zircon-type erbium orthovanadate by HSE06+D3 → bulk modulus 156 GPa; vs measured: bulk modulus 134 GPa (single crystal, single-crystal XRD in helium)